Q: What does DFT (r2SCAN) give for monoclinic CoMn2Ni2 [C2/m]?
A: The modulus of rigidity is 76 GPa and the modulus of elasticity in tension is 195 GPa.

Task: estimate the r2SCAN+rVV10 result for monoclinic As2Cu3 [C2/m].
Answer: E_form 0.01 eV atom⁻¹

Q: What does DFT (r2SCAN) give for a G-phase Co16Si7Ti6(110) slab?
A: The surface energy σ is 2.36 J/m2.

Task: estimate the DFT (r2SCAN) result for triclinic LiAgSn2F10·2H2O [P1].
Answer: modulus of rigidity 13 GPa and modulus of elasticity in tension 33 GPa

Task: estimate the DFT (r2SCAN) result for orthorhombic CuLa2O5Y [Pmmm].
Answer: mean atomic volume 16.1 Å³/atom

Task: estimate the hybrid DFT (HSE06) result for rhombohedral CuLi3S3Sr [R3m].
Answer: computed bandgap energy 3.02 eV

Q: What does r2SCAN+rVV10 give for trigonal BiLaO6Sb [P-31c]?
A: The E_form is -2.05 eV atom⁻¹.

Task: estimate the PBEsol+Gutzwiller with U = 5.6 eV result for rhombohedral CrFe4Mn3Ti3Zr [R3m] (u: 5.6, bands: pbesol).
Answer: m*/m_band (Gutzwiller approximation) 1.23, Sommerfeld coefficient γ per formula unit in the Gutzwiller approximation 61.3 mJ/(mol K²) and r.m.s. on-site magnetic moment per Cartesian component at the largest-moment site (Gutzwiller method) 1.89 Bohr magnetons

Q: What does DFT (r2SCAN) give for orthorhombic Cr5Si3 [F222]?
A: The mean atomic volume is 13.1 Å³/atom.
As measured, Cr5Si3 (I4/mcm) has a volume of 12.18 Å³/atom (diffraction).

Task: estimate the hybrid DFT (HSE06) result for monoclinic Cs2GeSi [C2/c].
Answer: computed minimum direct band gap 2.00 eV and computed electronic band gap E_g with SOC included 1.99 eV

Q: What does r2SCAN+U give for YCoMnO5 [P-1]?
A: The computed minimum direct band gap is 2.20 eV.

Task: estimate the DFT (r2SCAN) result for cubic Ho3Os8Ta5 [Pm-3m] (remark: 4f moments left out).
Answer: magnetization M 0.00 μB per atom

Q: What does DFT (r2SCAN) give for Li2Ti5Se8 [C2/m]?
A: The magnetization M is 0.00 μB per atom.

Q: What does DFT (r2SCAN) give for orthorhombic Li5NbO4 [Pmmn]?
A: The computed bandgap energy is 0.58 eV.

Task: estimate the DFT (r2SCAN) result for orthorhombic Ca3Ru [Pnma].
Answer: density 3.20 g/cc, energy relative to competing phases 112 meV/atom, E_coh per atom 3.02 eV atom⁻¹ and electronic DOS g(E_F) 0.58 per eV per atom

Task: estimate the DFT (r2SCAN) result for Mn2Pd3S6 [R-3m].
Answer: computed bandgap energy 0.00 eV

Task: estimate the DFT (r2SCAN) result for trigonal B8Zr [P-3m1].
Answer: E_form -0.17 eV atom⁻¹

Task: estimate the DFT (r2SCAN) result for hexagonal Ir3Ta [P63/mmc] (spin polarisation off).
Answer: density 21.24 g/cc, E_coh per atom 8.07 eV atom⁻¹ and electronic DOS g(E_F) 0.332 per eV per atom
In the lab, Ir3Ta (Pm-3m) shows a density of 20.6 g/cm³ (approximate).

Q: What does DFT (r2SCAN) give for monoclinic CaS6Ta2 [P21/c] (spin polarisation off)?
A: The density is 4.83 g/cc and the E_coh per atom is 5.32 eV atom⁻¹.

Task: estimate the r2SCAN+rVV10 result for Bi4Se5 [C2/m].
Answer: mean atomic volume 30.1 Å³/atom

Q: What does DFT (r2SCAN) give for rhombohedral Co2Ga3Ge2Mn [R-3m]?
A: The density is 7.43 g/cc, the energy relative to competing phases is 141 meV/atom, the E_coh per atom is 3.66 eV atom⁻¹ and the electronic DOS g(E_F) is 0.47 per eV per atom.

Q: What does r2SCAN+rVV10 give for orthorhombic Bi3NbO5 [Pca21]?
A: The E_form is -1.72 eV atom⁻¹.

Task: estimate the r2SCAN+rVV10 result for triclinic C20F17In11 [P1].
Answer: E_form -1.32 eV atom⁻¹

Task: estimate the DD-RSH-CAM result for monoclinic dicalcium silicate [Cm].
Answer: computed bandgap energy 7.82 eV